Simulation summary

DFT-PBEsol predicts that cubic LiC [No. 225] has a ρ of 1.691 g/cm^3. Measurements on LiC (orthorhombic, Immm) find a density of 1.3 g/cm³.

DFT-PBE gives TaVSe5 [Pm] a ρ of 4.508 g/cm^3, an average nearest-neighbour interatomic distance of 2.351 Å, a lattice parameter a of 7.187 Å, a cell parameter along the b axis of 4.031 Å, a lattice constant c of 7.989 Å and a lattice angle β of the conventional cell of 94.15 deg.

DFT-PBEsol predicts that tetragonal LuAgOSe [No. 109] has a ρ of 8.778 g/cm^3, an average nearest-neighbour interatomic distance of 2.289 Å, a lattice parameter a of 5.220 Å, a lattice constant c of 10.49 Å and an average Lu-site bond length (first coordination sphere) of 2.029 Å.

rVV10 predicts that orthorhombic LuSBr [No. 59] has a ρ of 5.667 g/cm^3, an average nearest-neighbour interatomic distance of 2.716 Å, a lattice parameter a of 3.981 Å, a cell parameter along the b axis of 5.314 Å, a lattice constant c of 7.948 Å and a mean bond length between the Lu site and its 6 nearest neighbours of 2.725 Å. Experiment gives LuSBr (Pmmn) a density of 5.67 g/cm³ (FeOCl type, X-ray density).

DFT-r2SCAN gives tetragonal ZnZr2 [No. 139] a ρ of 6.716 g/cm^3, an average nearest-neighbour interatomic distance of 2.922 Å, a lattice parameter a of 3.292 Å, a lattice constant c of 11.31 Å and a mean bond length between the Zn site and its 12 nearest neighbours of 3.045 Å. Measurements on it find a = 3.3, c = 11.26 Å (MoSi2 type).

PBE+D3(BJ) gives hexagonal WRuAs2Cl2 [No. 187] a ρ of 7.817 g/cm^3, an average nearest-neighbour interatomic distance of 2.522 Å, a lattice parameter a of 3.040 Å, a lattice constant c of 13.42 Å and a mean bond length between the Ru site and its 6 nearest neighbours of 2.506 Å.

DFT-PBEsol predicts that hexagonal HfW4C5 [No. 187] has a ρ of 15.11 g/cm^3, an average nearest-neighbour interatomic distance of 2.191 Å, a lattice parameter a of 2.942 Å, a lattice constant c of 14.28 Å and a mean bond length between the Hf site and its 6 nearest neighbours of 2.319 Å.

DFT-r2SCAN gives Ac3Ge [P63/mmc] a ρ of 8.906 g/cm^3, an average nearest-neighbour interatomic distance of 3.439 Å, a lattice parameter a of 7.628 Å, a lattice constant c of 5.578 Å and a mean bond length between the Ge site and its 12 nearest neighbours of 3.629 Å.

DFT-PBE gives FePd9 [P-6m2] a ρ of 11.14 g/cm^3, an average nearest-neighbour interatomic distance of 2.724 Å, a lattice parameter a of 2.766 Å, a lattice constant c of 22.81 Å and a mean bond length between the Pd site and its 12 nearest neighbours of 2.784 Å.

DFT-r2SCAN predicts that zinc-blende AlP has a ρ of 2.349 g/cm^3, an average nearest-neighbour interatomic distance of 2.370 Å, a lattice parameter a of 5.472 Å and a mean bond length between the Al site and its 4 nearest neighbours of 2.370 Å. Experiment gives it a density of 2.4 g/cm³ (cubic, 300 K) and a = 5.463 Å.

DFT-PBE predicts that monoclinic In2GaAlSb4 [No. 8] has a ρ of 5.087 g/cm^3, an average nearest-neighbour interatomic distance of 2.742 Å, a lattice parameter a of 16.84 Å, a cell parameter along the b axis of 4.534 Å, a lattice constant c of 7.850 Å and a lattice angle β of the conventional cell of 117.6 deg.

DFT-PBEsol gives trigonal ScAl4BN6 [No. 156] a ρ of 3.313 g/cm^3, an average nearest-neighbour interatomic distance of 1.824 Å, a lattice parameter a of 3.093 Å, a lattice constant c of 14.99 Å and a mean bond length between the Sc site and its 4 nearest neighbours of 2.009 Å.

r²SCAN+rVV10 predicts that alpha-GeTe has a ρ of 6.109 g/cm^3, an average nearest-neighbour interatomic distance of 2.813 Å, a lattice parameter a of 4.174 Å, a lattice constant c of 10.82 Å and a minimum Ge–neighbor distance d_min of 2.813 Å. Experiment gives it a density of 6.14 g/cm³ and a = 4.16, c = 10.677 Å (powder XRD).

DFT-PBEsol gives alpha-W a ρ of 19.41 g/cm^3, an average nearest-neighbour interatomic distance of 2.734 Å, a lattice parameter a of 3.156 Å and a mean bond length between the W site and its 8 nearest neighbours of 2.734 Å. Measurements on it find a density of 19.3 g/cm³ (bulk) and a = 3.2 Å (bcc, 298 K).

DFT-PBE gives Mg3SnO4 [C2/m] a ρ of 4.469 g/cm^3, an average nearest-neighbour interatomic distance of 2.127 Å, a lattice parameter a of 10.37 Å, a cell parameter along the b axis of 3.070 Å, a lattice constant c of 6.031 Å and a lattice angle β of the conventional cell of 98.16 deg.

DFT-PBE gives cubic ZnSe a ρ of 5.095 g/cm^3, an average nearest-neighbour interatomic distance of 2.481 Å, a lattice parameter a of 5.730 Å and a mean bond length between the Zn site and its 4 nearest neighbours of 2.481 Å. Experiment gives ZnSe (F-43m) a density of 5.28 g/cm³ (sphalerite) and a = 5.669 Å (300 K).

DFT-r2SCAN gives TaRu [P4/mmm] (started as Cmmm) a ρ of 14.83 g/cm^3, an average nearest-neighbour interatomic distance of 2.745 Å, a lattice parameter a of 3.041 Å, a lattice constant c of 3.413 Å and a minimum Ru–neighbor distance d_min of 2.745 Å. Experiment gives TaRu (P4/mmm) a density of 14.83 g/cm³ (L1_0) and a = 3.053, c = 3.389 Å (diffraction).

DFT-PBEsol gives trigonal AuIn [No. 156] a ρ of 11.57 g/cm^3, an average nearest-neighbour interatomic distance of 2.757 Å, a lattice parameter a of 3.696 Å, a lattice constant c of 7.563 Å and a mean bond length between the Au site and its 12 nearest neighbours of 3.219 Å.

DFT-PBE predicts that rhombohedral Ge3N2 [No. 160] has a ρ of 5.789 g/cm^3, an average nearest-neighbour interatomic distance of 2.137 Å, a lattice parameter a of 3.026 Å, a lattice constant c of 26.69 Å and an average Ge-site bond length (first coordination sphere) of 2.419 Å.

DFT-PBEsol gives cubic PtInSn [No. 216] (uniaxially strained by +1.2% along [001]) a ρ of 10.80 g/cm^3, an average nearest-neighbour interatomic distance of 2.776 Å, a minimum first-shell distance around In of 2.776 Å, a maximum distance from In to its first-shell neighbors of 2.776 Å and an average transverse strain of -0.415 %.

DFT-PBEsol predicts that cubic Rb2KInF6 has a ρ of 3.839 g/cm^3, an average nearest-neighbour interatomic distance of 2.349 Å, a lattice parameter a of 9.123 Å and a mean bond length between the In site and its 6 nearest neighbours of 2.078 Å. In experiments on it, a = 9.091 Å (298 K, diffraction).

DFT-PBEsol predicts that In2GaN3 [Cmc21] has a ρ of 6.767 g/cm^3, an average nearest-neighbour interatomic distance of 2.018 Å, a lattice parameter a of 10.27 Å, a cell parameter along the b axis of 5.922 Å, a lattice constant c of 5.511 Å and a mean bond length between the Ga site and its 4 nearest neighbours of 1.953 Å.

DFT-PBEsol gives tetragonal MoTaW2 [No. 123] a ρ of 16.70 g/cm^3, an average nearest-neighbour interatomic distance of 2.751 Å, a lattice parameter a of 4.490 Å, a lattice constant c of 3.178 Å and a mean bond length between the Mo site and its 8 nearest neighbours of 2.751 Å.

DFT-PBEsol gives trigonal HfMoCN [No. 156] a ρ of 11.64 g/cm^3, an average nearest-neighbour interatomic distance of 2.182 Å, a lattice parameter a of 2.996 Å, a lattice constant c of 5.513 Å and a mean bond length between the Mo site and its 6 nearest neighbours of 2.163 Å.

DFT-PBEsol gives baddeleyite-type TiO2 a ρ of 4.635 g/cm^3, an average nearest-neighbour interatomic distance of 1.909 Å, a lattice parameter a of 4.780 Å, a cell parameter along the b axis of 4.861 Å, a lattice constant c of 5.002 Å and a lattice angle β of the conventional cell of 100.1 deg. When it is measured, the density is 4.72 g/cm³ (akaogiite).

DFT-PBE predicts that hexagonal SiC [No. 187] has a ρ of 3.644 g/cm^3, an average nearest-neighbour interatomic distance of 2.095 Å, a lattice parameter a of 2.866 Å, a lattice constant c of 2.568 Å and a minimum Si–neighbor distance d_min of 2.095 Å. As measured, SiC (mixed 4H and 6H, P63mc) has a density of 3.21 g/cm³ (ceramic, sintered with 1.5 wt% C added, about 0.6 wt% O in powder).

DFT-PBE predicts that honeycomb Li3Co2SbO6 has a ρ of 5.038 g/cm^3, an average nearest-neighbour interatomic distance of 2.063 Å, a lattice parameter a of 5.364 Å, a cell parameter along the b axis of 8.900 Å, a lattice constant c of 5.273 Å and a lattice angle β of the conventional cell of 111.0 deg. Measurements on Li3Co2SbO6 (C2/m) find a = 5.272, b = 9.087 Å (298 K, powder diffraction, on the paper's own axes).

r²SCAN+D3(BJ) predicts that monoclinic Zr3TaTe8 [No. 10] has a ρ of 6.893 g/cm^3, an average nearest-neighbour interatomic distance of 2.859 Å, a lattice parameter a of 6.774 Å, a cell parameter along the b axis of 3.892 Å, a lattice constant c of 13.48 Å and a lattice angle β of the conventional cell of 90.13 deg.

DFT-PBE predicts that tetragonal NbP [No. 109] has a ρ of 6.423 g/cm^3, an average nearest-neighbour interatomic distance of 2.543 Å, a lattice parameter a of 3.348 Å, a lattice constant c of 11.43 Å and a mean bond length between the Nb site and its 6 nearest neighbours of 2.547 Å. When it is measured, the density is 6.5 g/cm³ (tetragonal, 298 K) and a = 3.325, c = 11.38 Å (NbP type, room-temperature phase).

DFT-PBEsol predicts that monoclinic ScGa2B3N6 [No. 8] has a ρ of 4.695 g/cm^3, an average nearest-neighbour interatomic distance of 1.664 Å, a lattice parameter a of 10.64 Å, a cell parameter along the b axis of 2.909 Å, a lattice constant c of 7.120 Å and a lattice angle β of the conventional cell of 105.0 deg.

DFT-PBE predicts that trigonal Cd3HgS2Se2 [No. 156] has a ρ of 5.636 g/cm^3, an average nearest-neighbour interatomic distance of 2.610 Å, a lattice parameter a of 4.295 Å, a lattice constant c of 14.02 Å and a mean bond length between the Hg site and its 4 nearest neighbours of 2.683 Å.

DFT-PBEsol predicts that Pb3Si5 [Pmm2] has a ρ of 5.955 g/cm^3, an average nearest-neighbour interatomic distance of 2.484 Å, a lattice parameter a of 3.982 Å, a cell parameter along the b axis of 4.240 Å, a lattice constant c of 12.58 Å and a mean bond length between the Pb site and its 4 nearest neighbours of 2.775 Å.